First-principles data

According to vdW-DF-cx, AlNi2Ti [Fm-3m] has a net magnetic moment of 0.00 μB per atom. At the DFT (LDA) level, cubic AlSb shows a volume of 28.5 Å³ per atom. Experiment gives it a volume of 28.86 Å³/atom (diffraction). According to MS2, NiO6Ta2 [P42/mnm] has a spin moment of Ni of 1.64 μB. In experiments on it, the ordered moment is 1.6 μB (for Ni, 1.5 K, neutron powder diffraction). According to DD-RSH-CAM with spin-orbit coupling, α-GeS (r2SCAN+rVV10 optimized structure) has a calculated band gap of 1.64 eV. Measurements on it find a band gap of 1.65 eV. At the DFT (r2SCAN) level, helvite (Be3Mn4O12SSi3) shows a spin moment of Mn of 4.05 μB. At the optB86b-vdW level, CdCl2-type Cl2Mn shows a formation energy of -1.26 eV per atom. In the lab, Cl2Mn (R-3m) shows a formation enthalpy of -483.8 kJ/mol (298 K). According to r2SCAN0, AsKSe2 [Cc] has a calculated band gap of 3.25 eV. At the revPBE+D3 level, rutile CrO2 [P42/mnm] shows a spin moment of Cr of 1.75 μB.